YScAlN3 in P3m1 | DFT (PBEsol) (remark: without LO-TO splitting) | highest optical phonon frequency at Γ: 660 cm-1
indium monotelluride in P6$_{3}$/mmc, fixed InSe cell | vdW-DF-cx (remark: without LO-TO splitting) | highest optical phonon frequency at Γ: 243 cm-1
GaIn$_{3}$P$_{4}$ in Amm2 | MACE-MPA-0 (machine-learned potential) (remark: without LO-TO splitting) | highest optical phonon frequency at Γ: 333 cm-1
Cu$_{3}$SSe$_{2}$ in Cmcm | MACE-MPA-0 (machine-learned potential) (remark: without LO-TO splitting) | highest optical phonon frequency at Γ: 263 cm-1
platinum diselenide, 2D slab | PW91 (remark: without LO-TO splitting) | highest optical phonon frequency at Γ: 223 cm-1
ZnMgO$_{2}$ in P3m1 | MACE-MPA-0 (machine-learned potential) (remark: without LO-TO splitting) | highest optical phonon frequency at Γ: 507 cm-1
CdZnSeTe in P3m1, +0.8% uniaxial strain along [11-20] | DFT (PBEsol) (remark: without LO-TO splitting) | highest optical phonon frequency at Γ: 204 cm-1
AgSrAs in P6$_{3}$/mmc, -2.4% [1$\bar{1}$00] uniaxial strain | MACE-MPA-0 (machine-learned potential) (remark: without LO-TO splitting) | highest optical phonon frequency at Γ: 178 cm-1
CsCl-type lithium auride | PET-OMAD-S (machine-learned potential) (remark: without LO-TO splitting) | highest optical phonon frequency at Γ: 355 cm-1
Co2OS in R3m | PET-OMat-S (machine-learned potential) (remark: doubtful: it relaxed to a cell whose proportions differ from the given one's by over 8%; without LO-TO splitting) | highest optical phonon frequency at Γ: 400 cm-1
wurtzite SiGe in P6$_{3}$mc, -2.4% [11$\bar{2}$0] uniaxial strain | Tersoff (force field) (remark: without LO-TO splitting) | highest optical phonon frequency at Γ: 462 cm-1; vs experiment: Si0.5Ge0.5 (diamond-type random alloy, Fd-3m): highest zone-centre phonon = 490 cm⁻¹ (film, 300 K, Raman scattering)
NiCoFe$_{2}$ in P4/mmm | EAM (force field) (remark: without LO-TO splitting) | highest optical phonon frequency at Γ: 278 cm-1
TiHfPb$_{2}$O$_{6}$ in P4mm, biaxially strained by +0.75% in the (100) plane | DFT (PBE) (remark: without LO-TO splitting) | highest optical phonon frequency at Γ: 740 cm-1
barium hexafluorogermanate in R$\bar{3}$m | DFT (PBE) (remark: without LO-TO splitting) | highest optical phonon frequency at Γ: 596 cm-1
ZnHgSeTe in R3m | SevenNet-0 (machine-learned potential) (remark: without LO-TO splitting) | highest optical phonon frequency at Γ: 176 cm-1
Al$_{4}$PN$_{2}$Sb in P3m1 | DFT (PBE) (remark: without LO-TO splitting) | highest optical phonon frequency at Γ: 739 cm-1
AlIn$_{2}$PSb$_{2}$ in I$\bar{4}$m2 | PET-OMAD-S (machine-learned potential) (remark: without LO-TO splitting) | highest optical phonon frequency at Γ: 321 cm-1
Cu$_{2}$Ag$_{2}$Co in R3m | EAM (force field) (remark: without LO-TO splitting) | highest optical phonon frequency at Γ: 249 cm-1
Ti$_{7}$MoN$_{8}$ in P2/m | PET-OMAD-S (machine-learned potential) (remark: without LO-TO splitting) | highest optical phonon frequency at Γ: 624 cm-1
In$_{2}$Co$_{3}$ in R$\bar{3}$m | PET-OMat-S (machine-learned potential) (remark: without LO-TO splitting) | highest optical phonon frequency at Γ: 249 cm-1
cesium sodium indium chloride in Fm$\bar{3}$m | DFT (PBE) (remark: without LO-TO splitting) | highest optical phonon frequency at Γ: 268 cm-1; vs experiment: highest zone-centre phonon = 294.6 cm⁻¹ (single crystal, Raman spectroscopy)
PZO in Pm$\bar{3}$m, fixed PbTiO$_{3}$ cell | DFT (PBEsol) (remark: without LO-TO splitting) | highest optical phonon frequency at Γ: 799 cm-1
Al$_{2}$PAs in R3m, +3% [0001] uniaxial strain, lateral dimensions fixed | DFT (PBEsol) (remark: without LO-TO splitting) | highest optical phonon frequency at Γ: 399 cm-1
Sn$_{8}$HgAu in C222 | SevenNet-l3i5 (machine-learned potential) (remark: without LO-TO splitting) | highest optical phonon frequency at Γ: 126 cm-1
AlGaN$_{2}$ in P3m1, +1.5% [1$\bar{1}$00] uniaxial strain, lateral dimensions fixed | PET-OMat-S+D3(BJ) (machine-learned potential) (remark: without LO-TO splitting) | highest optical phonon frequency at Γ: 695 cm-1
InCrScC in P$\bar{6}$m2 | PET-OMat-S (machine-learned potential) (remark: without LO-TO splitting) | highest optical phonon frequency at Γ: 588 cm-1
STO in R3m | DFT (PBEsol) (remark: without LO-TO splitting) | highest optical phonon frequency at Γ: 545 cm-1; vs experiment: SrTiO3 (cubic perovskite, Pm-3m): highest zone-centre phonon = 546 cm⁻¹ (earlier experimental reports)
Ca2ZnBi2 in Ibam | PET-MAD-S 1.6 (machine-learned potential) (remark: without LO-TO splitting) | highest optical phonon frequency at Γ: 194 cm-1
Y2TeO6 in R-3 | MACE-MPA-0 (machine-learned potential) (remark: without LO-TO splitting) | highest optical phonon frequency at Γ: 741 cm-1
Zn$_{5}$SSe$_{2}$Te$_{2}$ in Imm2 | PET-OMAD-S+D3(BJ) (machine-learned potential) (remark: without LO-TO splitting) | highest optical phonon frequency at Γ: 290 cm-1
InSc$_{3}$N$_{4}$ in P4/mmm | DFT (PBEsol) (remark: without LO-TO splitting) | highest optical phonon frequency at Γ: 611 cm-1
hcp silver | SevenNet-l3i5 (machine-learned potential) (remark: without LO-TO splitting) | highest optical phonon frequency at Γ: 150 cm-1